Computed values

orthorhombic HfZr3NbN5 (space group Imm2) by r2SCAN → formation energy -1.8 eV/atom
monoclinic Lu2Ge2O7 (space group C2/m) by r²SCAN+D3(BJ) → formation energy -2.8 eV/atom
B7N5P2 (space group R3m) by MACE-MPA-0 (machine-learned potential) → formation energy -0.6 eV/atom
orthorhombic ordered Mg0.25Hg0.75Se0.25Te0.75 (space group Pmm2) by GAM → formation energy -0.2 eV/atom
monoclinic WMo2ReSe8 (space group Pm), atomically thin sheet, 1-layer slab by HSE06+D3(BJ) (remark: doubtful: it includes the strain energy of another functional's geometry) → formation energy -0.4 eV/atom
SnGeC8 (space group Cm) by PBEsol → formation energy 0.9 eV/atom
tetragonal Na2RaSnSe4 (space group I-42m) by MS-PBEl → formation energy -1.2 eV/atom
orthorhombic ordered Hf0.2Ti0.8N (space group Immm) by PET-OMat-S (machine-learned potential) → formation energy -1.8 eV/atom
tetragonal ordered Al2Sn0.5Si0.5Te (space group I-4) by HSE06 → formation energy -0.2 eV/atom
hexagonal Ni3In2 (space group P6_3/mmc) by MACE-MPA-0 (machine-learned potential) → formation energy -0.1 eV/atom
monoclinic La6Ru2Zn (space group C2/m) by HSE06 (remark: doubtful: it includes the strain energy of another functional's geometry) → formation energy -0.3 eV/atom
orthorhombic Nb3GaC (space group Cmcm) by PET-OMat-S (machine-learned potential) → formation energy -0.5 eV/atom
monoclinic NiSi (space group C2/m) by HSE06 (remark: doubtful: it includes the strain energy of another functional's geometry) → formation energy -0.4 eV/atom; vs measured: NiSi (Pnma): formation enthalpy = -86.3 kJ/mol
A15 V3Pt (space group Pm-3n) by rev-vdW-DF2 → formation energy -0.4 eV/atom
monoclinic Na2Pb2S3 (space group C2/m) by BLYP (remark: doubtful: it includes the strain energy of another functional's geometry) → formation energy -0.8 eV/atom
orthorhombic Ti2CoNi3Al10 (space group Amm2) by HSE06 → formation energy -0.6 eV/atom
tetragonal Ti2NbCN2 (space group I4mm) by BLYP (remark: doubtful: it includes the strain energy of another functional's geometry) → formation energy -1.4 eV/atom
tetragonal Au6AgIn2 (space group P4_2/mnm) by r2SCAN → formation energy -0.1 eV/atom
orthorhombic Hf3Ir3Co3AlIn2 (space group Imm2) by r²SCAN+rVV10 (remark: doubtful: it includes the strain energy of another functional's geometry) → formation energy -0.7 eV/atom
TaNb2Mo5 (space group I4/mmm) by HSE06 (remark: doubtful: it includes the strain energy of another functional's geometry) → formation energy -0.1 eV/atom
cubic LaYRhCu (space group F-43m) by OFR2 (remark: doubtful: it includes the strain energy of another functional's geometry) → formation energy -0.4 eV/atom
rhombohedral PtPd2Ge4 (space group R-3m) by PET-MAD-S 1.6 (machine-learned potential) → formation energy -0.3 eV/atom
tetragonal ScHf2Si2 (space group P4/mbm) by TM (remark: doubtful: it includes the strain energy of another functional's geometry) → formation energy -0.9 eV/atom
cubic ordered Ca3Si0.5Ge0.5O (space group Fm-3m) by MS2 → formation energy -1.5 eV/atom